Simulation summary

formula & symmetry & system & observed & functional & remark & result \\
\hline
monoclinic CdMnS$_{2}$ & Cm, no. 8 & - & - & PBEsol & - & maximum atom-resolved spin moment 4.089 μB \\
trigonal CTaW & P3m1, no. 156 & - & - & PBEsol & - & atomic volume 12.9 Å^3/atom \\
orthorhombic LiO$_{4}$Ti$_{3}$ & Cmmm, no. 65 & P = 20 GPa & - & r2SCAN & - & density of states within about 0.2 eV of the Fermi energy 0.381 states/eV per atom \\
monoclinic LiMnO$_{4}$Ti & C2/c, no. 15 & - & - & PBE+U & - & net magnetization 0.00 μB per atom \\
monoclinic BGaIn$_{4}$N$_{6}$ & Cm, no. 8 & - & - & PET-MAD-S 1.6 (machine-learned potential) & - & Hill-averaged shear modulus G$_{H}$ 83.55 GPa; polycrystalline Young's modulus (Hill) 216.4 GPa; Poisson's ratio (Voigt–Reuss–Hill average) 0.295; isotropic aggregate V$_{P}$ 6.486 km/s; shear sound speed (polycrystalline) 3.498 km/s; Debye characteristic temperature from elastic data 499.0 K \\
rhombohedral Li$_{2}$MoO$_{6}$Sn & R3, no. 146 & - & - & PBE & - & lowest q = 0 optical phonon frequency ν$_{opt}$ (minus sign if imaginary) 149.7 cm-1; mean electronic dielectric constant ε$_{∞}$ 5.830; long-wavelength refractive index n$_{∞}$ averaged over polarisation directions 2.414; optical birefringence (extraordinary minus ordinary) 0.068 \\
SrV2O6 & Fm-3m & - & SrV2O6 (Pnma): volume 12.49 Å³/atom (diffraction) & PBE & - & atomic volume 11.9 Å^3/atom \\
trigonal Te & P3121 & +2% biaxial strain in the (0001) plane, other dimensions held & - & PET-MAD-S 1.6+D3(BJ) (machine-learned potential) & - & lowest q = 0 optical phonon frequency ν$_{opt}$ (minus sign if imaginary) 84.77 cm-1 \\
monoclinic STeW & Pm, no. 6 & [010] axis strained uniaxially by -3% & - & LDA & - & calculated band gap 0.00 eV \\
scheelite-type silver perrhenate & - & biaxially strained by +2.4% in the (100) plane & - & PBEsol & - & calculated band gap 1.82 eV \\
orthorhombic Mo3ReS8 & Pmm2 & - & - & r2SCAN+D3(BJ) & - & density of states within about 0.4 eV of the Fermi energy 0.255 states/eV per atom \\
orthorhombic ordered Mg$_{0.5}$Zn$_{0.5}$O & Pmn2$_{1}$, no. 31 & - & - & WC & doubtful: it includes the strain energy of another functional's geometry & ΔE vs. Pmc21 order 2.173 meV/atom \\
LiI & P63mc & - & - & PBE+D3 & - & directional harmonic mean hole mass ⟨1/m$_{h}$*⟩⁻¹ 0.920 m₀ \\
tetragonal GeSiW & I4mm, no. 107 & - & - & PBEsol & - & density of states within about 0.2 eV of the Fermi energy 0.162 states/eV per atom; Fermi velocity averaged over the Fermi surface 4.936 10⁵ m/s \\
Sb$_{2}$Se$_{2}$SnTe$_{2}$ & - & two-dimensional structure, uniaxial Δa/a$_{0}$ = +1.6%, with a the shortest lattice vector & - & r2SCAN & doubtful & valence band maximum below the vacuum level 4.67 eV \\
rutile VO2 & P42/mnm & - & - & PBE & - & density of states within about 0.2 eV of the Fermi energy 0.467 states/eV per atom; degree of spin polarisation around E$_{F}$ 96.80 %; maximum atom-resolved spin moment 1.019 μB \\
monoclinic Ge$_{4}$Ni$_{3}$Ru & Pm, no. 6 & [001] axis strained uniaxially by +2.4% & - & PBE & - & density of states within about 0.2 eV of the Fermi energy 0.286 states/eV per atom \\
fcc thallium & - & - & Tl (P63/mmc): volume 28.04 Å³/atom (5 K, diffraction) & CHGNet 0.3.0 (machine-learned potential) & - & atomic volume 31.6 Å^3/atom \\
tetragonal zirconium oxysulfide & P4/nmm, no. 129 & [110] axis strained uniaxially by -3% & - & r2SCAN & - & calculated band gap 1.10 eV \\
PbSi2Ge3 & C222 & - & - & PBE & - & atomic volume 25.2 Å^3/atom \\
monoclinic O$_{8}$TaTiV$_{2}$ & Pm, no. 6 & lattice fixed to that of TiNb$_{2}$TaO$_{8}$ & - & PBE & - & avg. NN distance r$_{NN}$ 1.942 Å; average V-site bond length (6 nearest neighbors) 2.037 Å \\
rhombohedral Cl$_{6}$NiTi & R3, no. 146 & biaxially strained by +3% in the (0001) plane & - & rev-vdW-DF2 & - & maximum atom-resolved spin moment 1.400 μB; E(ε) − E(0) 6.163 meV/atom; average in-plane normal stress (+ tensile, − compressive) 1.772 GPa \\
monoclinic NbNi$_{2}$Sc & Pm, no. 6 & - & - & PET-OMat-S (machine-learned potential) & - & enthalpy of formation -0.29 eV atom⁻¹ \\
wurtzite gallium phosphide & P6$_{3}$mc, no. 186 & - & GaP (F-43m): shear modulus 55.3 GPa (isotropic average of measured elastic constants); GaP (zincblende, F-43m): Young's modulus 142.9 GPa (isotropic polycrystal average) & PBEsol & - & Hill-averaged shear modulus G$_{H}$ 52.02 GPa; polycrystalline Young's modulus (Hill) 129.5 GPa; c$_{11}$ 160.5 GPa; c$_{12}$ 53.67 GPa; c$_{13}$ 36.04 GPa \\
monoclinic hafnium silicate (HfSiO$_{4}$) & C2/m, no. 12 & - & HfSiO4 (I41/amd): highest zone-centre phonon 1018 cm⁻¹ (Raman spectroscopy) & PBEsol & without LO-TO splitting & highest optical phonon frequency at Γ 1048 cm-1 \\
trigonal ordered CdS$_{0.25}$Se$_{0.75}$ & P3m1, no. 156 & - & - & Stillinger-Weber (force field) & - & atomic volume 26.9 Å^3/atom \\
orthorhombic silicon carbide (SiC) & Pmm2, no. 25 & under biaxial strain of +2.4% in the (010) plane, other dimensions fixed & - & GFN1-xTB (tight binding) & - & density of states within about 0.2 eV of the Fermi energy 0.208 states/eV per atom; E(ε) − E(0) 16.03 meV/atom; average in-plane normal stress (+ tensile, − compressive) 8.879 GPa \\
Cu3NbSe3S & R3m & - & - & HSE06 & - & calculated band gap 2.20 eV \\
trigonal AgBr$_{2}$K & P$\bar{3}$m1, no. 164 & P = 1 GPa & - & PET-OMat-S (machine-learned potential) & - & atomic volume 29.3 Å^3/atom \\
Hf4CN3 & I4/mmm & - & - & r2SCAN & - & atomic volume 11.7 Å^3/atom \\
orthorhombic potassium triselenide (K$_{2}$Se$_{3}$) & Cmc2$_{1}$, no. 36 & biaxially strained by -2% in the (010) plane & - & LDA & doubtful & electron effective mass m* 0.64 m₀ \\
trigonal As$_{2}$Ga$_{3}$P & P3m1, no. 156 & applied [1$\bar{1}$00]–[0001] shear of +1.12% & - & WC & - & calculated E$_{g}$^dir 0.673 eV \\